DFT results

We ran PBEsol on monoclinic As1 Bi1 Ni2 P2 (P2$_1$, #4) and found that its D$_{calc}$ is 8.028 g/cm^3, its nearest-neighbor distance averaged over all atoms is 2.318 angstrom, its a is 5.741 angstrom, its b is 5.802 angstrom, its lattice parameter c is 5.765 angstrom and its ∠(a, c) of the conventional cell is 93.62 degrees.
When Cs2Pb2Cl3I2Br (Pmmm) is calculated with PBEsol, the D$_{calc}$ is 4.564 g/cm^3, the nearest-neighbor distance averaged over all atoms is 3.132 angstrom, the a is 5.603 angstrom, the b is 6.298 angstrom, the lattice parameter c is 11.55 angstrom and the mean bond length at the Br site for 2-fold coordination is 2.976 angstrom.
We ran PBEsol on monoclinic As3 Be2 P1 Si2 (Pm, #6) and found that its D$_{calc}$ is 3.760 g/cm^3, its nearest-neighbor distance averaged over all atoms is 2.239 angstrom, its a is 6.418 angstrom, its b is 3.730 angstrom, its lattice parameter c is 6.462 angstrom and its ∠(a, c) of the conventional cell is 109.6 degrees.
We ran PBE on triclinic Hf3 O8 W1 (P1, #1) and found that its D$_{calc}$ is 10.27 g/cm^3, its nearest-neighbor distance averaged over all atoms is 2.069 angstrom, its a is 5.099 angstrom, its b is 5.149 angstrom, its lattice parameter c is 5.314 angstrom and its mean bond length at the Hf site for 7-fold coordination is 2.148 angstrom.
When Ga2PSb (Pm) is calculated with r²SCAN, the D$_{calc}$ is 5.011 g/cm^3, the nearest-neighbor distance averaged over all atoms is 2.437 angstrom, the a is 7.101 angstrom, the b is 4.094 angstrom, the lattice parameter c is 9.991 angstrom and the ∠(a, c) of the conventional cell is 90.09 degrees.
We ran PBEsol on trigonal As1 Ba1 Li2 Mg1 O8 P1 (P3, #143) and found that its D$_{calc}$ is 4.191 g/cm^3, its nearest-neighbor distance averaged over all atoms is 1.796 angstrom, its a is 5.118 angstrom, its lattice parameter c is 7.150 angstrom, its mean bond length at the P site for 4-fold coordination is 1.557 angstrom and its mean bond length at the As site for 4-fold coordination is 1.709 angstrom.
When Hf3ZrTe3S2Se3 (Cm) is calculated with r²SCAN+D3(BJ), the D$_{calc}$ is 6.736 g/cm^3, the nearest-neighbor distance averaged over all atoms is 2.656 angstrom, the a is 26.34 angstrom, the b is 3.807 angstrom, the lattice parameter c is 6.572 angstrom and the ∠(a, c) of the conventional cell is 101.3 degrees.
When hexagonal Ba1 H6 N2 Se12 Sr3 (P-6, #174) is calculated with r²SCAN, the D$_{calc}$ is 4.217 g/cm^3, the nearest-neighbor distance averaged over all atoms is 1.897 angstrom, the a is 8.417 angstrom, the lattice parameter c is 8.869 angstrom, the mean bond length at the Ba site for 15-fold coordination is 3.526 angstrom and the mean bond length at the Sr site for 15-fold coordination is 3.460 angstrom.
We ran r²SCAN on In4Br3Cl (Cm) and found that its D$_{calc}$ is 4.769 g/cm^3, its nearest-neighbor distance averaged over all atoms is 2.947 angstrom, its a is 9.086 angstrom, its b is 9.114 angstrom, its lattice parameter c is 6.591 angstrom and its ∠(a, c) of the conventional cell is 110.4 degrees.
We ran PBEsol on tetragonal Al4 Bi2 La1 O12 Sc1 (P-42m, #111) and found that its D$_{calc}$ is 7.190 g/cm^3, its nearest-neighbor distance averaged over all atoms is 1.983 angstrom, its a is 5.255 angstrom, its lattice parameter c is 7.542 angstrom, its mean bond length at the La site for 12-fold coordination is 2.668 angstrom and its mean bond length at the Sc site for 12-fold coordination is 2.601 angstrom.
When orthorhombic Al3 B1 N1 P3 (Amm2, #38) is calculated with PBEsol, the D$_{calc}$ is 2.677 g/cm^3, the nearest-neighbor distance averaged over all atoms is 1.962 angstrom, the a is 3.452 angstrom, the b is 7.104 angstrom, the lattice parameter c is 10.05 angstrom and the average nearest-neighbor distance for aluminum atoms is 1.947 angstrom.
When monoclinic Li1 Na1 Nb1 O6 Ta1 (C2, #5) is calculated with PBE, the D$_{calc}$ is 4.963 g/cm^3, the nearest-neighbor distance averaged over all atoms is 2.003 angstrom, the a is 5.178 angstrom, the b is 9.736 angstrom, the lattice parameter c is 5.377 angstrom and the ∠(a, c) of the conventional cell is 99.27 degrees.
When monoclinic As1 Bi1 Mg3 (Pm, #6) is calculated with PBE, the D$_{calc}$ is 4.247 g/cm^3, the nearest-neighbor distance averaged over all atoms is 2.769 angstrom and the mean bond length at the Bi site for 6-fold coordination is 2.930 angstrom.
Experimentally, In2S3 (β, I41/amd) has a density of 4.63 g/cm³ (300 K). We ran PBE on orthorhombic indium sulphide (In$_2$S$_3$) (Imm2, #44) and found that its D$_{calc}$ is 3.862 g/cm^3, its nearest-neighbor distance averaged over all atoms is 2.465 angstrom, its a is 4.005 angstrom, its b is 12.19 angstrom, its lattice parameter c is 5.739 angstrom and its mean bond length at the S site for 2-fold coordination is 2.498 angstrom.
We ran r²SCAN on Cd4SeS3 (P-43m) and found that its D$_{calc}$ is 4.934 g/cm^3, its nearest-neighbor distance averaged over all atoms is 2.565 angstrom, its a is 5.947 angstrom, its mean bond length at the S site for 4-fold coordination is 2.555 angstrom and its mean bond length at the Se site for 4-fold coordination is 2.636 angstrom.
We ran PBE on monoclinic Ge1 Ni3 Pt5 Si7 (Pm, #6) and found that its D$_{calc}$ is 10.21 g/cm^3, its nearest-neighbor distance averaged over all atoms is 2.381 angstrom, its a is 5.482 angstrom, its b is 3.553 angstrom, its lattice parameter c is 11.86 angstrom and its ∠(a, c) of the conventional cell is 90.02 degrees.
We ran r²SCAN on monoclinic Cd1 Mg2 S3 Se1 Zn1 (Cm, #8) and found that its D$_{calc}$ is 3.581 g/cm^3, its nearest-neighbor distance averaged over all atoms is 2.419 angstrom, its a is 8.105 angstrom, its b is 8.096 angstrom, its lattice parameter c is 5.675 angstrom and its ∠(a, c) of the conventional cell is 90.28 degrees.
We ran PBEsol on trigonal K1 Na3 O6 Te2 (P-3, #147) and found that its D$_{calc}$ is 3.949 g/cm^3, its nearest-neighbor distance averaged over all atoms is 2.100 angstrom, its a is 5.923 angstrom, its lattice parameter c is 6.357 angstrom, its mean bond length at the K site for 6-fold coordination is 2.632 angstrom and its mean bond length at the Na site for 6-fold coordination is 2.610 angstrom.
We ran PBE on rhombohedral Al2 Ga1 In1 Se6 (R3, #146) and found that its D$_{calc}$ is 5.199 g/cm^3, its nearest-neighbor distance averaged over all atoms is 2.579 angstrom, its a is 6.637 angstrom, its lattice parameter c is 17.89 angstrom, its mean bond length at the Ga site for 6-fold coordination is 2.644 angstrom and its mean bond length at the In site for 6-fold coordination is 2.775 angstrom.
When hexagonal ordered In$_{0.5}$Al$_{0.5}$Te (P-6m2, #187) is calculated with PBE+D3(BJ), the D$_{calc}$ is 5.049 g/cm^3, the nearest-neighbor distance averaged over all atoms is 2.717 angstrom, the a is 4.186 angstrom, the lattice parameter c is 17.21 angstrom and the mean bond length at the Al site for 4-fold coordination is 2.669 angstrom.
We ran PBEsol on cubic Ca4 La3 Sr1 (Im-3m, #229) and found that its D$_{calc}$ is 3.528 g/cm^3, its nearest-neighbor distance averaged over all atoms is 3.703 angstrom, its a is 8.553 angstrom, its mean bond length at the Sr site for 8-fold coordination is 3.703 angstrom and its mean bond length at the La site for 8-fold coordination is 3.703 angstrom.
When IrNiSi (P-62m) is calculated with r²SCAN, the D$_{calc}$ is 12.70 g/cm^3, the nearest-neighbor distance averaged over all atoms is 2.306 angstrom, the a is 5.869 angstrom, the lattice parameter c is 3.669 angstrom and the mean bond length at the Ir site for 11-fold coordination is 2.653 angstrom.
In experiments on ZrP2 (Pnma), the density is 5.098 g/cm³ (X-ray) and a = 6.493, b = 3.512, c = 8.743 Å (distorted PbCl2 type, orthorhombic, Pnma setting, powder XRD, on the paper's own axes). We ran PBEsol on orthorhombic zirconium diphosphide (ZrP$_2$) (Pnma, #62) and found that its D$_{calc}$ is 5.216 g/cm^3, its nearest-neighbor distance averaged over all atoms is 2.580 angstrom, its a is 6.425 angstrom, its b is 3.478 angstrom, its lattice parameter c is 8.728 angstrom and its mean bond length at the P site for 7-fold coordination is 2.658 angstrom.
We ran PBEsol on triclinic Cd3 O12 Se4 Zn1 (P-1, #2) and found that its D$_{calc}$ is 5.836 g/cm^3, its nearest-neighbor distance averaged over all atoms is 1.831 angstrom, its a is 5.220 angstrom, its b is 6.187 angstrom, its lattice parameter c is 8.023 angstrom and its mean bond length at the Cd site for 6-fold coordination is 2.326 angstrom.
We ran PBEsol on tetragonal ordered Al$_{0.75}$In$_{0.25}$ (I4/mmm, #139) and found that its D$_{calc}$ is 4.363 g/cm^3, its mean bond length at the In site for 12-fold coordination is 2.977 angstrom and its mean bond length at the Al site for 12-fold coordination is 2.977 angstrom.
When cubic Al3 Ge1 Ru4 (Im-3m, #229) is calculated with PBE, the D$_{calc}$ is 8.545 g/cm^3, the nearest-neighbor distance averaged over all atoms is 2.601 angstrom, the a is 6.007 angstrom, the mean bond length at the Ge site for 8-fold coordination is 2.601 angstrom and the mean bond length at the Al site for 8-fold coordination is 2.601 angstrom.
We ran PBEsol on monoclinic Co3 Mn1 Ni2 Pt2 (C2/m, #12) and found that its D$_{calc}$ is 12.78 g/cm^3, its nearest-neighbor distance averaged over all atoms is 2.543 angstrom, its a is 8.870 angstrom, its b is 5.188 angstrom, its lattice parameter c is 5.087 angstrom and its ∠(a, c) of the conventional cell is 124.9 degrees.
When As2Se2S (C2/m) is calculated with PBE+D3(BJ), the D$_{calc}$ is 5.117 g/cm^3, the nearest-neighbor distance averaged over all atoms is 2.504 angstrom, the a is 13.00 angstrom, the b is 3.681 angstrom, the lattice parameter c is 9.263 angstrom and the ∠(a, c) of the conventional cell is 95.69 degrees.
When monoclinic Ge1 O12 Si4 Sn1 (C2, #5) is calculated with PBEsol, the D$_{calc}$ is 3.366 g/cm^3, the nearest-neighbor distance averaged over all atoms is 1.652 angstrom, the a is 8.878 angstrom, the b is 4.904 angstrom, the lattice parameter c is 11.23 angstrom and the ∠(a, c) of the conventional cell is 90.58 degrees.
We ran PBEsol on rhombohedral K4 Nb3 S12 Ta1 (R3m, #160) and found that its D$_{calc}$ is 3.642 g/cm^3, its nearest-neighbor distance averaged over all atoms is 2.497 angstrom, its a is 13.64 angstrom, its lattice parameter c is 8.489 angstrom, its mean bond length at the Nb site for 3-fold coordination is 2.276 angstrom and its mean bond length at the Ta site for 3-fold coordination is 2.286 angstrom.
We ran PBEsol on LiCa (P4/mmm) and found that its D$_{calc}$ is 1.276 g/cm^3, its nearest-neighbor distance averaged over all atoms is 3.413 angstrom, its mean bond length at the Ca site for 12-fold coordination is 3.588 angstrom and its mean bond length at the Li site for 12-fold coordination is 3.588 angstrom.
We ran PBEsol on Hf3TiO8 (I-42m) and found that its D$_{calc}$ is 9.126 g/cm^3, its nearest-neighbor distance averaged over all atoms is 1.979 angstrom, its a is 5.007 angstrom, its lattice parameter c is 10.33 angstrom, its mean bond length at the Hf site for 4-fold coordination is 2.090 angstrom and its mean bond length at the Ti site for 4-fold coordination is 1.858 angstrom.